DFT results

We ran DFT (PBE) on PbSiS4 in I-4 (on the lattice of GeSiS4) and found that its computed band gap E$_g$ is 0.7 eV.
We ran DFT (PBEsol) on defect chalcopyrite cadmium indium telluride in I-4, no. 82 (+1.6% uniaxial strain along [001]) and found that its mean ε$_{trans}$ is -0.574 %.
When cubic perovskite lead(II) titanate is calculated with LDA+SOC, the computed minimum direct energy gap is 1.602 eV.
We ran HSE06@PBE on MgZn$_5$S$_4$Te$_2$ in P3m1, no. 156 (+4.5% biaxial strain in the (0001) plane) and found that its computed band gap E$_g$ is 1.3 eV.
When PtNiAgCu$_5$ in Pmm2, no. 25 (+1.5% uniaxial strain along [001]) is calculated with DFT (PBEsol), the volume per atom is 12 Å3/atom.
When TaNbC in P3m1, no. 156 (-0.75% biaxial strain in the (0001) plane) is calculated with DFT (PBE), the mean density of states in a window of roughly ±0.2 eV centred on E$_F$ is 0.284 states/eV per atom.
We ran DFT (PBEsol) on SrTiGeO5 in P21/c (-2.4% biaxial strain in the (001) plane) and found that its lattice parameter a is 6.626 Å, its unit cell dimension b is 8.831 Å, its cell length c is 7.252 Å, its calculated density is 4.857 g/cm^3, its mean nearest-neighbour distance is 1.851 Å and its smallest first-neighbour distance of strontium is 2.407 Å. Experiment gives SrTiGeO5 (P21/c) a = 6.785 Å (298 K, powder X-ray diffraction, on the paper's own axes).
When B3 zinc monoxide is calculated with GLLB-SC, the computed minimum direct energy gap is 2.110 eV. Experimentally, it has a band gap of 3.27 eV (zinc blende).
When cesium cadmium tribromide (CsCdBr$_3$) in Pm-3m, no. 221 (on the lattice of CsPbBr3) is calculated with PBEsol+D3, the computed band gap E$_g$ is 0.3 eV. Experimentally, unstrained CsCdBr3 (P63/mmc) has an optical gap of 4.1 eV (experimental value quoted from earlier work).
We ran r2SCAN meta-GGA on Pb5SnS4Se2 in P1 (remark: doubtful: it includes the strain energy of another functional's geometry) and found that its E$_{form}$ is -0.6 eV per atom.
We ran DFT (PBE) on Hf$_4$CN$_3$ in Pm-3m, no. 221 and found that its mean density of states in a window of roughly ±0.2 eV centred on E$_F$ is 0.262 states/eV per atom, its G$_H$ is 174.4 GPa, its Hill Young's modulus E$_H$ is 429.0 GPa, its c$_{11}$ is 570.4 GPa, its c$_{12}$ is 112.2 GPa and its c$_{44}$ is 145.1 GPa.
When CoAgCu$_2$ in P2/m, no. 10 is calculated with EAM (force field), the lowest Γ-point phonon frequency excluding acoustic modes (imaginary reported as negative) is 50.78 1/cm.